DFT results

| compound | space group | case | functional | remark | result | measured |
|---|---|---|---|---|---|---|
| Ge3Sn2SeTe4 | Imm2, #44 | - | PET-MAD-S 1.6 (machine-learned potential) | - | ΔH_f -0.13 eV atom⁻¹ | - |
| Ru2CeBP | Cmcm, #63 | - | r2SCAN meta-GGA | without LO-TO splitting | highest Γ-point phonon frequency 818 cm⁻¹ | - |
| CdBaNaAs | P4/nmm, #129 | - | r2SCAN meta-GGA | - | frequency of the lowest Γ-point optical mode (negative values denote imaginary frequencies) 28.27 cm⁻¹ | - |
| W2N3 | P63/mmc | - | r²SCAN+D3(BJ) | - | cell length a 2.888 Å; cell parameter along the c axis 15.39 Å; ρ 12.24 g/cm^3; average nearest-neighbor distance 2.045 Å; distance from tungsten to the closest atom in its first coordination shell 2.002 Å; d_max from W to its first coordination shell 2.215 Å | a = 2.89, c = 15.286 Å |
| Fe3S4 | R-3m, #166 | - | rVV10+SOC | doubtful | calculated energy band gap 0.00 eV | - |
| Al2Ba3O6 | I4/mmm, #139 | - | PBE0 | - | calculated minimum vertical band gap 3.778 eV | - |
| VZrHf2N4 | Pmmm, #47 | under an applied pressure of 3 GPa | PBEsol+DMFT | - | maximum dynamically screened moment of a d shell in the paramagnetic state 2.142 μ_B; max. instantaneous d moment 2.528 μ_B | - |
| MoSi2-type AlCr2 | - | under uniaxial strain of +1.5% in the [001] direction | DFT-LDA | - | DOS within ~0.2 eV of E_F 0.838 states/eV per atom; mean magnitude of the group velocity on the Fermi surface 2.826 10⁵ m/s; strain-induced change in total energy 2.068 meV/atom; uniaxial stress (tension positive) 3.685 GPa | - |